| Compound | Symmetry | System | Method | Remark | Result | measured |
|---|---|---|---|---|---|---|
| NbTaC2 | P4/mmm | - | PBE | - | density 11.00 g/cm³; mean distance to the nearest neighbour 2.234 Å; lattice constant a 3.172 Å; lattice constant c 4.468 Å; mean distance from the Nb site to its 6 nearest neighbours 2.240 Å | - |
| WSe2 | - | isolated sheet, ε_biax = +2% in plane | PBEsol | - | calculated band gap 1.44 eV | - |
| Li2TaNbO6 | R3 | +2.25% biaxial strain in the (11-20) plane | PET-OMAD-S (machine-learned potential) | - | energy relative to the unstrained cell 8.274 meV/atom; mean in-plane stress, positive in tension 5.315 GPa | - |
| MgGeSi2O7 | C2 | on the lattice of MgSnSi2O7 | LDA | - | calculated smallest direct gap 2.549 eV | - |
| HfSrSb6 | Cm | 1.5 GPa | RPBE | - | density of states within about 0.2 eV of the Fermi level 0.456 states/eV per atom | - |
| Al3Ta2C4 | P63/mmc | +1% [1-100] uniaxial strain | PBEsol | - | density of states within about 0.4 eV of the Fermi level 0.140 states/eV per atom; energy relative to the unstrained cell 1.249 meV/atom; uniaxial stress, positive in tension 3.563 GPa | - |
| Ga3PO7 | R3m | biaxially strained by +3% in the (0001) plane | PBEsol+D3 | - | calculated smallest direct gap 2.701 eV | - |
| HfSr2GeO6 | Fm-3m | - | MACE-MPA-0 (machine-learned potential) | without LO-TO splitting | highest zone-center phonon frequency 778 cm⁻¹ | - |
| tetragonal perovskite CrKF3 | - | - | MACE-MPA-0 (machine-learned potential) | doubtful: it relaxed to a cell whose proportions differ from the given one's by over 8% | volume 15.1 Å³ per atom | volume = 14.69 Å³/atom (diffraction) |
| ScInN2 | R-3m | +1% biaxial strain in the (10-10) plane | PBEsol | - | energy relative to the unstrained cell 2.753 meV/atom; mean in-plane stress, positive in tension 3.830 GPa | - |
| ordered AgCl0.25I0.75 | P3m1 | +2% [11-20] uniaxial strain, lateral dimensions fixed | LDA | - | hole mass (harmonic mean over directions) 0.562 m_e; energy relative to the unstrained cell 1.460 meV/atom; uniaxial stress, positive in tension 0.816 GPa | - |
| Sn2Sc2O7 | Fd-3m | - | PBEsol | - | mean electron effective mass 0.39 electron masses | - |
| VNbC | P4/nmm | - | r2SCAN | - | density 7.070 g/cm³; mean distance to the nearest neighbour 2.057 Å; lattice constant a 3.166 Å; lattice constant c 7.304 Å; mean distance from the V site to its first shell of neighbours 1.995 Å | - |
| Ta2Mo2O11 | R-3m | +0.75% uniaxial strain along [11-20] | PBE+D3(BJ) | - | mean electron effective mass 0.71 electron masses | - |
| VMg4N4 | P-43m | - | HSE06 | doubtful: the run may have ended in a false, metastable or unconverged electronic or spin state | calculated band gap 0.00 eV | - |
| ReZrS4 | P-6m2 | - | rev-vdW-DF2 | - | formation energy -0.97 eV per atom | - |
| rock-salt BaO | Fm-3m | - | revPBE+D3(BJ) | - | hole mass (harmonic mean over directions) 1.051 m_e; shear modulus (Hill average) 37.23 GPa; Young's modulus (Hill average) 94.96 GPa; elastic constant C11 126.1 GPa; elastic constant C12 42.66 GPa | shear modulus = 35.4 GPa, C11 = 126.1 GPa (experimental value quoted from Madelung's handbook), C12 = 50.03 GPa (rock salt, 298 K) |
| GaAlP2 | R3m | +1.2% shear strain between [0001] and [1-100] | PET-OMat-S (machine-learned potential) | - | lowest optical phonon at the zone centre (negative if imaginary) 74.11 cm⁻¹ | - |
| GaAl2B2N5 | R3m | R3m order with 0% unlike pairs | LDA | doubtful: it includes the strain energy of another functional's geometry | energy relative to the R3m order with 25% unlike pairs -10.02 meV/atom | - |
| VSTe | P3m1 | - | r2SCAN+rVV10 | - | net magnetic moment 0.43 μB per atom | - |
| Co5Ir3Si8 | Cm | - | MACE-MPA-0 (machine-learned potential) | - | formation energy -0.58 eV per atom | - |
| Nb2CN | R-3m | - | PET-OMat-S (machine-learned potential) | - | volume 11.3 Å³ per atom | - |
| ordered Ge0.375Si0.625 | Amm2 | biaxially strained by +1% in the (100) plane | GFN1-xTB (tight binding) | - | lowest optical phonon at the zone centre (negative if imaginary) 68.04 cm⁻¹ | - |
| NiAs-type TiS | - | - | SevenNet-0 (machine-learned potential) | - | lowest optical phonon at the zone centre (negative if imaginary) 176.2 cm⁻¹ | - |
| beta-AlLi | - | - | PBEsol | without LO-TO splitting | highest zone-center phonon frequency 370 cm⁻¹ | - |
| NiScP | F-43m | - | HSE06 | - | calculated smallest direct gap 1.728 eV | - |
| ordered Cd0.75Zn0.25Se | P3m1 | +3% [11-20] uniaxial strain | PBEsol | - | lattice constant a 4.193 Å; lattice constant c 13.77 Å; density 5.569 g/cm³; mean distance to the nearest neighbour 2.558 Å; shortest distance from Cd to its first shell of neighbours 2.610 Å; longest distance from Cd to its first shell of neighbours 2.633 Å | - |
| orthorhombic NaOH | - | -0.5% [100] uniaxial strain | revPBE+D3(BJ) | doubtful | hole mass (harmonic mean over directions) 1.551 m_e | - |
| Zn2NF | P-4m2 | 5 GPa | PBEsol | - | lattice constant a 3.115 Å; density 5.226 g/cm³; mean distance from the Zn site to its 2 nearest neighbours 1.890 Å | - |
| ordered Hf0.25Zr0.75O2 | Pmm2 | biaxially strained by +1.5% in the (010) plane | PBE | - | longest distance from Hf to its first shell of neighbours 2.078 Å; strain normal to the (010) plane -1.172 % | - |
| AgCuS | Cmcm | -3.6% biaxial strain in the (010) plane | PBE | - | longest distance from Ag to its first shell of neighbours 2.443 Å; strain normal to the (010) plane 3.092 % | - |
| Ga3PtSm | I-4m2 | - | r2SCAN | - | volume 19.2 Å³ per atom | - |